## aluminum phosphide in P4₂/mnm, No. 136
PBEsol on HSE06 bands+SOC results
electron mobility at 300 K (mean over directions): 415.3 cm²/(V s)
electron mobility at 300 K (in the basal plane): 417.8 cm²/(V s)
electron mobility at 300 K (along c): 410.3 cm²/(V s)
electron mobility at 300 K (in the strained plane, on average): 414.1 cm²/(V s)
electron mobility at 300 K (normal to the strained plane): 417.8 cm²/(V s)
hole mobility at 300 K (mean over directions): 129.7 cm²/(V s)
experiment: AlP (F-43m): electron mobility = 80 cm²/(V s) (295 K, Hall mobility); AlP (sphalerite): electron mobility = 80 cm²/(V s) (298 K)

## AlN in Fm-3m
PBEsol on HSE06 bands+SOC results
electron mobility at 300 K (mean over directions): 817.3 cm²/(V s)
hole mobility at 300 K (mean over directions): 71.17 cm²/(V s)
experiment: AlN (P63mc): electron mobility = 426 cm²/(V s), hole mobility = 14 cm²/(V s) (298 K)

## Sr2NH in P-3m1
PBEsol on HSE06 bands+SOC results
electron mobility at 300 K (mean over directions): 65.22 cm²/(V s)
electron mobility at 300 K (in the basal plane): 75.07 cm²/(V s)
electron mobility at 300 K (along c): 45.51 cm²/(V s)

## beryllium zinc sulfide BeZnS₂ in P4̄m2, No. 115, +3% isotropic strain within the (001) plane
PBEsol on HSE06 bands+SOC results
remark: doubtful
electron mobility at 300 K (mean over directions): 93.25 cm²/(V s)
electron mobility at 300 K (in the strained plane, on average): 116.5 cm²/(V s)
electron mobility at 300 K (normal to the strained plane): 46.70 cm²/(V s)
hole mobility at 300 K (mean over directions): 51.26 cm²/(V s)
hole mobility at 300 K (in the strained plane, on average): 52.46 cm²/(V s)
hole mobility at 300 K (normal to the strained plane): 48.88 cm²/(V s)

## CsBaP in P4/nmm
PBEsol on HSE06 bands+SOC results
electron mobility at 300 K (mean over directions): 126.7 cm²/(V s)
electron mobility at 300 K (in the basal plane): 130.3 cm²/(V s)
electron mobility at 300 K (along c): 119.6 cm²/(V s)

## WMoS₃Se in P3m1, No. 156
PBEsol on HSE06 bands+SOC results
electron mobility at 300 K (mean over directions): 233.2 cm²/(V s)
electron mobility at 300 K (in the basal plane): 349.8 cm²/(V s)
electron mobility at 300 K (along c): 0.056 cm²/(V s)
electron mobility at 300 K (along the stress): 0.056 cm²/(V s)
electron mobility at 300 K (across the stress, on average): 349.8 cm²/(V s)
hole mobility at 300 K (mean over directions): 333.6 cm²/(V s)

## yttrium scandium indium nitride Y₂ScInN₄ in Cmmm, No. 65, -1% uniaxial strain parallel to [010]
PBEsol on HSE06 bands+SOC results
electron mobility at 300 K (mean over directions): 265.5 cm²/(V s)
electron mobility at 300 K (along the stress): 105.4 cm²/(V s)
electron mobility at 300 K (across the stress, on average): 345.5 cm²/(V s)
hole mobility at 300 K (mean over directions): 70.47 cm²/(V s)
hole mobility at 300 K (along the stress): 96.48 cm²/(V s)
hole mobility at 300 K (across the stress, on average): 57.46 cm²/(V s)

## zinc titanium nitride in I4̄2d, No. 122, +3% isotropic strain within the (001) plane
PBEsol on HSE06 bands+SOC results
electron mobility at 300 K (mean over directions): 127.9 cm²/(V s)
electron mobility at 300 K (in the strained plane, on average): 138.0 cm²/(V s)
electron mobility at 300 K (normal to the strained plane): 107.8 cm²/(V s)
hole mobility at 300 K (mean over directions): 14.56 cm²/(V s)
hole mobility at 300 K (in the strained plane, on average): 16.63 cm²/(V s)
hole mobility at 300 K (normal to the strained plane): 10.43 cm²/(V s)